PBEsol+DMFT gives monoclinic AgFe₂SbTe₄ (C2) a calculated E_gap of 0.0 eV.
HSE06 hybrid DFT gives TaAl2 (P6422) an E_form of -0.1 eV atom⁻¹.
DFT (PBEsol) gives tetragonal Cs₂NiBr₅ (P4/mmm) a magnetization M of 0.0 Bohr magnetons per atom.
GW (G0W0@HSE06) predicts that monoclinic Ag₂CO₃ (uniaxial [001] strain of -1%) has a calculated minimum direct band gap of 3.547 eV.
DFT (PBEsol) gives anatase TiO₂ (under +2.25% shear between [001] and [110]) a calculated E_gap of 2.1 eV. Measurements on unstrained TiO2 (anatase, I41/amd) find a band gap of 3.2 eV.
HSE06+D3 predicts that monoclinic C₄H₇BrClNS₂ (Cc) (1 GPa) has a longest H–X distance (X = first-shell neighbor) of 1.094 Å and a volumetric change of -6.779 %.
WC gives tetragonal Mn₂Al (I4/mmm) (remark: doubtful: it includes the strain energy of another functional's geometry) an E_form of -0.3 eV atom⁻¹.
r2SCAN meta-GGA predicts that orthorhombic Ba₃Ge₄ (Cmmm) (under biaxial strain of -0.5% in the (001) plane) has a unit-cell parameter a of 11.75 Å, a b-axis length of 12.22 Å, a unit-cell parameter c of 12.22 Å, a volumetric mass density of 5.316 g cm⁻³, an average nearest-neighbour interatomic distance of 2.917 Å and a shortest Ba nearest-neighbour distance of 3.279 Å. Measurements on Ba3Ge4 (Cmmm) find a = 11.799, b = 12.21, c = 12.097 Å (diffraction, on the paper's own axes).
DFT (PBEsol) gives tetragonal TiMnPt₂ (P4/mmm) an average volume per atom of 14 A^3/atom.
MACE-MPA-0 (machine-learned potential) predicts that tetragonal La₆Sn₃O₂ (I4/mmm) (under biaxial strain of +0.8% in the (001) plane) has an average volume per atom of 30 A^3/atom.
HSE06 hybrid DFT gives tetragonal P₃Cl₁₄Br (I4/m) a calculated minimum direct band gap of 2.891 eV.
vdW-DF-C09 gives tetragonal Rh₃IrAl₄ (P4/mmm) (5 GPa) a density of states within about 0.2 eV of the Fermi energy of 0.290 states/eV per atom.